DFT results

As measured, CdTe (F-43m) has a volume of 34.01 Å³/atom (diffraction). At the PET-OMAD-S (machine-learned potential) level, CdTe shows a mean atomic volume of 34 A^3/atom. In the lab, Na2HgO2 (I4/mmm) shows a volume of 15.49 Å³/atom (diffraction). At the PBE level, Na2HgO2 (I4/mmm) shows a mean atomic volume of 16 A^3/atom. According to PBEsol, AlAgTi<sub>2</sub> (P3m1, No. 156) has a mean atomic volume of 16 A^3/atom. In experiments on unstrained SiO2 (P42/mnm), the volume is 7.75 Å³/atom (diffraction). At the non-SCC DFTB (tight binding) level, stishovite (SiO<sub>2</sub>) (P4<sub>2</sub>/mnm, No. 136) (under uniaxial strain of +1% in the [110] direction) shows a mean atomic volume of 8 A^3/atom. In experiments on unstrained ScB2 (P6/mmm), the volume is 10.08 Å³/atom (diffraction). According to r2SCAN, AlB2-type ScB2 (P6/mmm) (-0.8% biaxial strain in the (10-10) plane) has a mean atomic volume of 10 A^3/atom. According to MACE-MPA-0 (machine-learned potential), Hg<sub>2</sub>S (Pn-3m, No. 224) has a mean atomic volume of 41 A^3/atom. According to r2SCAN, VNb<sub>3</sub>N<sub>4</sub> (P-6m2, No. 187) has a mean atomic volume of 10 A^3/atom. According to PBEsol, InAl3As4 (R3m) has a mean atomic volume of 24 A^3/atom. At the PET-MAD-S 1.6+D3(BJ) (machine-learned potential) level, 2H-SnS<sub>2</sub> shows a mean atomic volume of 23 A^3/atom. At the PBEsol level, HgCd<sub>3</sub>S<sub>4</sub> (P-4m2, No. 115) shows a mean atomic volume of 25 A^3/atom. In experiments on unstrained Li3N (P6/mmm), the volume is 11.36 Å³/atom (diffraction). According to PET-MAD-S 1.6+D3(BJ) (machine-learned potential), beta-Li3N (P63/mmc) (-3% uniaxial strain along [1-100]) has a mean atomic volume of 8 A^3/atom. Experiment gives unstrained Pd (Fm-3m) a volume of 14.71 Å³/atom (diffraction). According to PBE, Pd (Fm-3m) (+1.2% uniaxial strain along [001]) has a mean atomic volume of 15 A^3/atom.